Simulation summary

| Crystal | Symmetry | Case | Functional | Remark | Result | lab value |
|---|---|---|---|---|---|---|
| SmPtGa | Pnma | (100) surface | DFT-r2SCAN | - | specific surface energy 1.33 J m-2 | - |
| orthorhombic Al4 Dy3 | #71 | - | DFT-r2SCAN | 4f moments left out; the magnetic order is undecided | net magnetization 0.14 μB per atom | - |
| CsNbS5 | P21/c | - | r2SCANh | - | high-frequency dielectric constant ε∞ 4.91; lowest zone-center optical phonon frequency 8 cm⁻¹; wavenumber of the highest vibrational mode at the Brillouin zone center with TO–LO splitting 541 cm⁻¹ | - |
| double perovskite strontium yttrium tantalate | - | - | DFT-HSE06 | - | calculated direct band gap 5.55 eV; volumetric mass density 6.40 g/cm³; E_compound − E_competing phases -36 meV atom⁻¹ | optical gap = 4.7 eV (at room temperature, from the onset of optical absorption) |
| rhombohedral As1 In1 Te3 | #160 | - | DFT-HSE06 | without spin-orbit coupling | calculated band gap 0.16 eV | - |
| orthorhombic Cs2 H4 Mg1 | #62 | - | DFT-HSE06 | - | calculated band gap 4.87 eV | - |
| cubic Ho4 In1 Rh1 | #216 | - | DFT-r2SCAN | 4f moments left out | net magnetization 0.00 μB per atom | - |
| Ca4TiSn3Si4O20 | P-1 | - | PBE0 | - | cell volume per atom 12.1 Å3/atom | - |
| PbFCl-type gadolinium oxide chloride | - | - | DFT-r2SCAN | - | formation energy per atom -3.38 eV/atom | formation enthalpy = -980.7 kJ/mol (powder, average of published experimental values) |
| orthorhombic Ba1 Gd2 Se4 | #62 | - | Meep, on r2SCAN with the gap of HSE06 | - | WGP extinction ratio at 365 nm 8.4 dB; WGP transmittance at 365 nm 83 % | - |
| rhombohedral B2 O6 Sr1 Zr1(01-12) | #148 | - | DFT-r2SCAN | - | ionisation energy 7.50 eV | - |
| rhombohedral F6 Mn1 Sn1 | #148 | - | DFT-HSE06 | - | calculated band gap 4.11 eV | - |
| huntite-type gadolinium chromium borate | - | - | r2SCAN+U | - | net magnetization 0.80 μB per atom | - |
| delafossite CuInO2 | R-3m | - | Boltzmann equation in r2SCAN | - | fraction of the phonon thermal conductivity carried by interband tunneling at 300 K (r2SCAN BTE) 0.37 %; anisotropy factor κ_lat(max)/κ_lat(min) at T = 300 K from the BTE with the r2SCAN meta-GGA 1.41; 300 K lattice thermal conductivity (LTC) in the lowest-κ direction from r2SCAN Boltzmann transport calculations 26.68 W/(m K); average phonon linewidth-to-frequency ratio at 300 K from the Boltzmann transport equation with r2SCAN 1.11 %; direction-averaged lattice contribution to the thermal conductivity at 300 K from Boltzmann transport theory at the r2SCAN level 30.31 W/(m K); isotropically averaged lattice contribution to the thermal conductivity for a crystallite size of 20 nm at 300 K (DFT, r2SCAN) 7.01 W/(m K) | - |
| hexagonal As1 Ca3 P2 | #189 | - | DFT-HSE06 | - | calculated direct band gap 1.74 eV | - |
| cubic K2 S3 Sn2 | #199 | - | DFT-HSE06 | - | calculated direct band gap 1.61 eV | - |
| CaCu2O4 | I41/a | temperature: 300, carriers: holes, doping: 19 | r2SCAN+U | - | AMSET-calculated p-type mobility at 300 K along the axis with the second-highest mobility 5 cm2/V·s; Fröhlich scattering fraction for holes in the impurity-free crystal at 300 K 84 %; intrinsic hole–polar-phonon scattering rate at 300 K 53.9 per ps; μh (p = 10¹⁹ cm⁻³, 300 K, AMSET) 2 cm2/V·s; σ (p = 10¹⁹ cm⁻³, 300 K, AMSET) 3 S/cm; peak thermoelectric power factor (PF) for holes along the most favorable axis calculated with AMSET at 300 K 9.1 μW/(cm K²) | - |
| trigonal Al1 Co3 Fe2 | #164 | - | DFT-r2SCAN | - | largest atomic magnetic moment 3.00 μB; magnetization 1.70 T; absolute DOS spin polarization at EF 100 %; magnetic energy difference ΔE = E_other − EFM (lowest-energy other order) 142 meV per magnetic atom | - |
| monoclinic Ca2 Fe2 Ga1 La1 O8 | #6 | - | DFT-r2SCAN | - | volumetric mass density 5.15 g/cm³; E_compound − E_competing phases 17 meV atom⁻¹; E_coh 5.68 eV/atom | - |
| tetragonal In5 La1 Rh1(100) | #123 | - | DFT-r2SCAN | - | specific surface energy 0.94 J m-2 | - |
| orthorhombic Cu2 S2 Sn1 Te1 | #36 | - | r2SCAN+rVV10 | - | cell volume per atom 22.2 Å3/atom | - |
| ZnGa2GeN4 | Pmn21 | (110) surface | DFT-r2SCAN | - | specific surface energy 1.68 J m-2 | - |
| Li5Ni3Ti2O10 | P-1 | - | r2SCAN+U | the magnetic order is undecided | largest atomic magnetic moment 1.63 μB; magnetization 0.33 T; magnetic energy difference ΔE = E_other − EFM (lowest-energy other order) 0.0 meV per magnetic atom | - |
| monoclinic Cd1 Li2 O4 Ti1 | #13 | - | r2SCANh | - | net magnetization 0.00 μB per atom | - |